DFT results

According to DFT-LDA, a neutral Se vacancy (site 3 of 3) in monoclinic ordered MoS0.25Se0.75Te (Pm, monoclinic) (24-atom supercell) has a calculated gap between filled and empty levels of 0.000 eV.
At the GGA-PBEsol level, cubic Li (Im-3m, cubic) shows a volume of 20.3 Å³/atom. As measured, it has a volume of 21.05 Å³/atom (20 K, diffraction).
According to SevenNet-0+D3(BJ) (machine-learned potential), a (010) slab of orthorhombic Sc2GaN3 (Immm, orthorhombic) (8.9 Å thick layer) has a surface energy of 1.49 J/m2.
According to GGA-PBE, tetragonal IrPt4 (I4/m, tetragonal) has a density of states within about 0.2 eV of the Fermi level of 1.633 states/eV per atom.
At the rSCAN level, monoclinic Cd2HgTe3 (Pm, monoclinic) shows a calculated band gap of 0.47 eV.
According to GGA-PBE, the (100) surface of GaIn2PAs2 (I-4m2) (6.3 Å film) has an ionization energy of 4.95 eV.
According to LAK, a neutral W-on-Nb antisite in NbWSe4 (P-6m2) (24-atom cell, from the pure elements) (remark: doubtful: it includes the strain energy of another functional's geometry) has a defect formation energy of 0.82 eV.
According to GGA-PBE, rock-salt LiBr (Fm-3m, cubic) has a volume of 20.9 Å³/atom. Measurements on it find a volume of 20.81 Å³/atom (diffraction).
At the DFT-LDA level, a (100) slab of monoclinic ordered Ga0.5Al0.5 (C2/m, monoclinic) (18.9 Å thick layer) (remark: doubtful: it includes the strain energy of another functional's geometry) shows a surface energy of 0.78 J/m2.
At the PET-OMat-S+D3(BJ) (machine-learned potential) level, monoclinic AlIn3Ga2Se4S2 (Cm, monoclinic) shows an energy of formation of -0.58 eV/atom.
At the DFT-LDA level, the (001) surface of B20 RuGe (P213) (4.8 Å film) shows a mean distance to the nearest neighbour of 2.372 Å, a distance between the film's outermost nuclei of 3.026 Å and a shortest distance between two atoms of 2.371 Å.
According to rSCAN, a (110) slab of tetragonal NbP (I4_1md, tetragonal) (3.5 Å thick layer) has a work function of 4.39 eV.
According to GGA-PBE, a neutral Ga vacancy (site 1 of 2) in rhombohedral ordered In0.5GaAl0.5O3 (R3, rhombohedral) (40-atom supercell) has a net spin moment of the cell of 3 μB and a largest spin moment on one atom of 0.470 μB.
According to GGA-PBEsol, a neutral Sn vacancy (site 1 of 3) in triclinic PbSnSe2 (P1, triclinic) (24-atom cell, chemical potentials of the pure elements) has a defect formation energy of 1.29 eV.
At the r²SCAN level, a (100) slab of tetragonal LiLaBi2 (P4/nmm, tetragonal) (9.1 Å thick layer) (remark: doubtful: it includes the strain energy of another functional's geometry) shows a surface energy of 0.91 J/m2.
At the HSE06@PBE level, a neutral S interstitial in Ga8Te2Se5S (Pm) (32-atom cell) shows a calculated widest gap near the Fermi level of 1.282 eV and a calculated gap between filled and empty levels of 1.282 eV.
At the GGA-PBEsol level, rock-salt YN (Fm-3m) shows a highest zone-centre vibration of the computed cell of 442.4 cm⁻¹.
At the r²SCAN+rVV10 level, orthorhombic SrZrO3 (Pnma, orthorhombic) shows a calculated smallest direct gap of 4.338 eV.
According to r²SCAN, a (10-11) slab of rhombohedral Ag4Al (R-3m, rhombohedral) (7.5 Å thick layer) has a surface energy of 0.95 J/m2.
At the GGA-PBEsol level, monoclinic ordered Ga0.5Al0.375In0.125P (Pm, monoclinic) shows a mean distance from Al to its 4 nearest neighbours of 2.368 Å and a mean distance from In to its 4 nearest neighbours of 2.500 Å.
According to SevenNet-0 (machine-learned potential), monoclinic ordered Mg0.5Zn0.5O (C2/m, monoclinic) has an energy of formation of -2.04 eV/atom.
At the r²SCAN level, the (10-10) surface of MoAl5 (P6322) (8.5 Å film) shows a mean distance to the nearest neighbour of 2.659 Å, a distance between the film's outermost nuclei of 7.029 Å and a shortest distance between two atoms of 2.596 Å.
According to revPBE, a (001) slab of fcc Fe (Fm-3m, cubic) (7.0 Å thick layer) (remark: not the ground state) has a net moment of 2.64 μB/atom.
At the GGA-PBEsol level, monoclinic ordered Cs1.5Rb0.5Se3 (Cm, monoclinic) shows a mean electron mass of 0.47 m_e.
At the GFN1-xTB (tight binding) level, orthorhombic ordered Sn0.375Si0.125Ge0.5 (Amm2, orthorhombic) (remark: doubtful: it relaxed to a cell whose proportions differ from the given one's by over 8%) shows a volume of 19.5 Å³/atom.
At the GGA-PBE level, a (100) slab of tetragonal NaMnP (P4/nmm, tetragonal) (7.5 Å thick layer) shows a density of states within about 0.2 eV of the Fermi level of 0.660 states/eV per atom, a spin polarisation near the Fermi level of -40.76 % and a largest spin moment on one atom of 2.822 μB.
According to DFT-LDA, monoclinic YLuCl6 (C2, monoclinic) (remark: doubtful: it includes the strain energy of another functional's geometry) has an energy of formation of -2.46 eV/atom.
At the GGA-PBEsol level, a neutral Si vacancy (next to 3 Mo, 5 Si and 2 W) in monoclinic ordered W0.5Mo0.5Si2 (C2/m, monoclinic) (36-atom cell, chemical potentials of the pure elements) shows a defect formation energy of 3.01 eV.
According to GGA-PBEsol, orthorhombic ordered WSi1.5Ge0.5 (Amm2, orthorhombic) has a density of states within about 0.2 eV of the Fermi level of 0.116 states/eV per atom.
At the DFT-LDA level, the (101) surface of Zr2Fe (I4/mcm) (10.4 Å film) (remark: doubtful: it includes the strain energy of another functional's geometry) shows a surface energy of 2.09 J/m2.
At the HSE06@PBE level, cubic Na2MoO4 shows a calculated widest gap near the Fermi level of 6.290 eV and a calculated gap between filled and empty levels of 6.290 eV. When it is measured, the optical gap is 4.57 eV (absorption edge from [F(R)hv]^2 plot, UV-Vis diffuse reflectance).
According to DFT-LDA, monoclinic BiTaS2Se2 (Cm, monoclinic) has a density of states within about 0.2 eV of the Fermi level of 0.274 states/eV per atom.